Calculated properties

rhombohedral CdSiS3 (space group R-3, no. 148) / HSE06+D3 / wavenumber of the lowest-lying optical phonon at the Brillouin zone centre (negative if imaginary) 54.79 cm^-1
Ti4WNi3 (space group P4/mmm) / SevenNet-l3i5 (machine-learned potential) (remark: doubtful: it relaxed to a cell whose proportions differ from the given one's by over 8%) / V/N 14.2 A^3/atom
rhombohedral Sb2S2Te (space group R-3m, no. 166) / TM (remark: doubtful: it includes the strain energy of another functional's geometry) / E_f -0.18 eV per atom
orthorhombic RbLiCdSeS (space group C222_1, no. 20) / rMS-RPBEl / energy of mixing ΔE_mix (reference states: RbLiCdS2 and RbLiCdSe2, both in space group I-4m2) 2.137 meV per atom
tetragonal K5AgO2Po (space group P4/mmm, no. 123) / r2SCAN (remark: without LO-TO splitting) / highest-frequency Γ mode without LO–TO splitting 527 cm^-1
LaIn2BiTe4 (space group P2/m) / BEEF-vdW / V/N 37.9 A^3/atom
monoclinic LuSbO4 (space group P2/c, no. 13) / PBEsol / computed bandgap 2.39 eV
orthorhombic Sc2Pd2LiAu (space group Amm2, no. 38) / HSE06 / computed bandgap 0.00 eV
orthorhombic Pb2GeSn (space group Pmm2, no. 25), at 1.5 gigapascals / PBEsol / computed bandgap 0.00 eV
monoclinic Cu2Al2Te3S (space group C2, no. 5), lattice fixed to that of Cu2Ga2Te3S / PET-OMat-S (machine-learned potential) / wavenumber of the lowest-lying optical phonon at the Brillouin zone centre (negative if imaginary) 56.64 cm^-1
LuCuO2 (space group P63/mmc) / r2SCAN / polycrystalline shear modulus in the Voigt-Reuss-Hill approximation 40.19 GPa / Young's modulus E in the Hill approximation 107.0 GPa / second-order elastic constant C11 166.2 GPa / second-order elastic constant C12 28.50 GPa / second-order elastic constant C13 81.19 GPa
CuHg2AlSe3S (space group Cm) / PET-OMAD-S (machine-learned potential) / polycrystalline shear modulus in the Voigt-Reuss-Hill approximation 19.38 GPa / Young's modulus E in the Hill approximation 52.54 GPa / maximum zone-centre vibrational frequency of the computational cell 386.8 cm^-1 / energy of mixing ΔE_mix (reference states: CuHg2AlS4 and CuHg2AlSe4, both in space group I-42m) 2.266 meV per atom / Poisson's ratio from the Hill-averaged bulk and shear moduli 0.355 / aggregate compressional wave velocity VP 3.614 km s⁻¹
Cr3Si-type Mo3Pt / HSE06 (remark: doubtful: it includes the strain energy of another functional's geometry) / E_f -0.06 eV per atom
rhombohedral HfZrSiP (space group R3m, no. 160), lattice fixed to that of HfZrAsP / r2SCAN / DOS within ~0.2 eV of EF 0.650 states/eV per atom / ⟨vF⟩ 3.034 10⁵ m/s / unscreened plasma energy averaged over polarisation directions 3.050 eV / basal-plane Drude plasma energy ħω_p 3.216 eV / ħω_p,c 2.689 eV / (ρλ)_avg over directions 16.86 10⁻¹⁶ Ω m²
tetragonal Rb2MgGeO4 (space group I-4, no. 82) / LDA / polycrystalline shear modulus in the Voigt-Reuss-Hill approximation 27.07 GPa / Young's modulus E in the Hill approximation 71.66 GPa / second-order elastic constant C11 144.5 GPa / second-order elastic constant C12 38.75 GPa / second-order elastic constant C13 54.21 GPa / second-order elastic constant C33 65.80 GPa
trigonal Hf3PtSe8 (space group P-3m1, no. 164), -0.8% (0001) biaxial strain / HSEsol+SOC / computed minimum direct energy gap 1.625 eV
orthorhombic SrPb4Se2S3 (space group Immm, no. 71) / r2SCAN / ρ_calc 6.926 g cm⁻³ / mean nearest-neighbour distance 3.012 angstrom / cell length a 4.301 angstrom / b-axis length 6.070 angstrom / unit-cell parameter c 21.50 angstrom / average distance between Se and its 6 nearest neighbours 3.067 angstrom
N (space group C2/c) / HSE06+D3(BJ) / computed bandgap 9.55 eV; vs experimental value: N2 (Pa-3): optical gap = 8.5 eV (film, 6 K, VUV absorption)
orthorhombic phosphorus (P) (space group Amm2, no. 38) / revPBE0 / computed minimum direct energy gap 2.566 eV; vs experimental value: P (orthorhombic layered black phosphorus, Cmce): band gap = 0.3 eV (electrical measurements)
tetragonal ScHf4 (space group I4/m, no. 87) / TM / V/N 22.1 A^3/atom
Hg3STe2 (space group C2) / r2SCAN / wavenumber of the lowest-lying optical phonon at the Brillouin zone centre (negative if imaginary) 27.19 cm^-1
orthorhombic Zr2RuSi2 (space group Immm, no. 71), +0.5% uniaxial strain parallel to [001] / HSE06 / wavenumber of the lowest-lying optical phonon at the Brillouin zone centre (negative if imaginary) 149.2 cm^-1
Mo2IrRh (space group I4/mmm) / HSE06 / V/N 14.4 A^3/atom
rhombohedral CaZnAsCl (space group R-3m, no. 166) / LDA / hole effective mass (harmonic mean over directions) 0.306 m_e / polycrystalline shear modulus in the Voigt-Reuss-Hill approximation 25.26 GPa / Young's modulus E in the Hill approximation 64.28 GPa / second-order elastic constant C11 109.7 GPa / second-order elastic constant C12 39.28 GPa
tetragonal Ga6P3As2Sb (space group P-4m2, no. 115) / PET-MAD-S 1.6 (machine-learned potential) (remark: without LO-TO splitting) / highest-frequency Γ mode without LO–TO splitting 361 cm^-1
cubic Cu3Ni (space group Pm-3m, no. 221), lattice fixed to that of Cu3Al / r2SCAN / mean nearest-neighbour distance 2.577 angstrom / mean distance between the nickel site and the 12 closest atoms 2.577 angstrom
monoclinic Cu2In (space group C2/c, no. 15), +1.2% (010) biaxial strain / r²SCAN+SOC / DOS within ~0.2 eV of EF 0.270 states/eV per atom / energy difference ΔE with respect to the unstrained lattice 2.145 meV per atom / mean biaxial stress (tension positive) 1.754 GPa
GaAl2N3 (space group Immm), at 6 GPa / HSE06+BSE / index of refraction n at a wavelength of 589 nm accounting for electron-hole attraction 2.412; vs experimental value: GaAl2N3 (alloy, P63mc): refractive index = 2.176 (film, in the basal plane, prism coupling at 632.8 nm)
SrCa2P2 (space group P-3m1) / r2SCAN / E_f -1.35 eV per atom
rhombohedral InCu2Sn4 (space group R-3m, no. 166), -1% (11-20) biaxial strain / PET-OMAD-S (machine-learned potential) / V/N 22.2 A^3/atom
cubic TiNi4Cu (space group F-43m, no. 216), lattice fixed to that of ScNi4Cu / PBEsol (remark: doubtful) / DOS within ~0.2 eV of EF 0.673 states/eV per atom
phi-AgIn2, -1% (001) biaxial strain / PBEsol (remark: doubtful: the k-mesh, or the interpolation on it, may be too coarse) / energy difference ΔE with respect to the unstrained lattice 1.328 meV per atom